[DFT-PBEsol] Co3Pt2 in No. 164, +1.5% biaxial strain parallel to (0001): lattice parameter along the a axis = 2.671 angstrom, length of lattice vector c = 20.89 angstrom, mass density = 14.59 g/cc, mean NN distance = 2.509 angstrom, d_min(Pt–first shell) = 2.601 angstrom, first-shell Pt bond distance (max.) = 2.871 angstrom
[DFT (LDA)] CsSrH3 in No. 221: computed direct band gap = 2.303 eV
[r2SCAN+D3(BJ)] SbOBr in No. 129, +3% biaxial strain parallel to (001): V/N = 20.2 Å^3/atom
[hybrid DFT (HSE06)] Tl2AgSb in No. 38: computed energy band gap = 0.00 eV
[hybrid DFT (HSE06)] CaFeCl5 in No. 15 (remark: not the ground state): largest local magnetic moment (spin contribution) = 4.175 Bohr magnetons
[hybrid DFT (HSE06)] PdAu4Ag3 in I4/mmm, +2.4% biaxial strain in the (001) plane: computed energy band gap = 0.00 eV
[PET-OMat-S (machine-learned potential)] Ni2Ge2TeSe in P21: ΔEf = -0.20 eV atom⁻¹
[HSE06+D3] C6H6S6 in No. 14, P = 3 GPa: V/N = 11.8 Å^3/atom; vs measured: C6H6S6 (P21/c) at ambient pressure: volume = 13.81 Å³/atom (293 K, diffraction)